Calculated properties

magnesium molybdenum hydride (Mg₃Mo₂H₁₈) [P-3]; r2SCANh; computed direct gap E_g^dir: 5.09 eV; density: 2.55 g/cm^3; decomposition energy ΔE_d (compound minus competing phases): -25 meV per atom
Cs₄In₄O₁₅Si₄ [P1]; r2SCANh; computed direct gap E_g^dir: 3.13 eV; density: 4.84 g/cm^3
Fe5Ga3O12 [Cm]; r2SCAN+U; computed direct gap E_g^dir: 2.31 eV
calcium yttrium telluride (CaY₂Te₄) [C2/m]; DFT-HSE06; computed direct gap E_g^dir: 1.86 eV; computed band gap with SOC: 1.22 eV
barium iron oxide (Ba₂Fe₃O₇) [R3m]; DFT-HSE06; computed direct gap E_g^dir: 4.33 eV
Cs-Hg-Pb compound Cs₂HgPb [Cmcm]; HSEsol; computed direct gap E_g^dir: 0.63 eV; computed band gap with SOC: 0.70 eV; density: 6.10 g/cm^3; decomposition energy ΔE_d (compound minus competing phases): -18 meV per atom
monoclinic copper germanium sulfide; DFT-HSE06; computed direct gap E_g^dir: 1.20 eV; computed band gap with SOC: 1.19 eV; vs experiment: band gap 1.65 eV (powder, 295 K, quantum-efficiency edge), band gap 1.59 eV (exciton photoluminescence)
bismuth oxide (Bi₂O₃) [P-42₁c]; DFT-HSE06; computed direct gap E_g^dir: 2.68 eV; vs experiment: band gap 2.58 eV (β, tetragonal)
magnesium molybdenum nitride (Mg₃MoN₄) [C2]; DFT-r2SCAN; computed direct gap E_g^dir: 1.95 eV
NiCO₃·5H₂O [P-1]; DFT-HSE06; computed direct gap E_g^dir: 5.44 eV
TiGeO4 [P21/c]; DFT-HSE06; computed direct gap E_g^dir: 3.22 eV
zirconium tin tungsten nitride (ZrSnW₂N₆) [P1]; r2SCAN+rVV10; computed direct gap E_g^dir: 0.25 eV
MoTcBr7 [C2/m]; r2SCAN+rVV10; computed direct gap E_g^dir: 1.27 eV
monoclinic ScOF [P21/c]; DFT-r2SCAN; computed direct gap E_g^dir: 5.18 eV
manganese titanate (MnTiO₃) [R3c]; DFT-HSE06; computed direct gap E_g^dir: 3.18 eV
ordered K₀.₅Li₀.₅O [Cmme]; DFT-r2SCAN; computed direct gap E_g^dir: 4.21 eV
AlCa₃O₁₂TbTi₃ [Ibca]; B3LYP (remark: 4f levels left out); computed direct gap E_g^dir: 4.40 eV; computed band gap with SOC: 4.40 eV
Al(AsF6)F2 [C2/m]; DFT-HSE06; computed direct gap E_g^dir: 7.83 eV; computed band gap with SOC: 7.83 eV
Ga2SiS5 [I-42d]; r2SCAN+rVV10; computed direct gap E_g^dir: 2.29 eV
low cristobalite (silica); PBE0; computed direct gap E_g^dir: 8.17 eV; density: 2.19 g/cm^3; decomposition energy ΔE_d (compound minus competing phases): -374 meV per atom; vs experiment: density 2.26 g/cm³ (cristobalite, X-ray density, phase in fly ash sintered at 1200 C, X-ray diffraction); SiO2 (P42/mnm): optical gap 8.75 eV (single crystal, 290 K, optical absorption threshold)
FK₂O₅TaTc [Cmmm]; DFT-HSE06; computed direct gap E_g^dir: 2.27 eV
bismuth zinc oxide (Bi₂ZnO₄) [Cc]; DFT-HSE06; computed direct gap E_g^dir: 2.69 eV
iron zirconium oxide (Fe₂ZrO₄) [I-4]; DFT-HSE06; computed direct gap E_g^dir: 2.19 eV
rubidium fluoride (RbF) [Cmcm]; DFT-HSE06; computed direct gap E_g^dir: 7.91 eV; vs experiment: RbF (rock salt, Fm-3m): band gap 10.3 eV (mostly low-temperature values)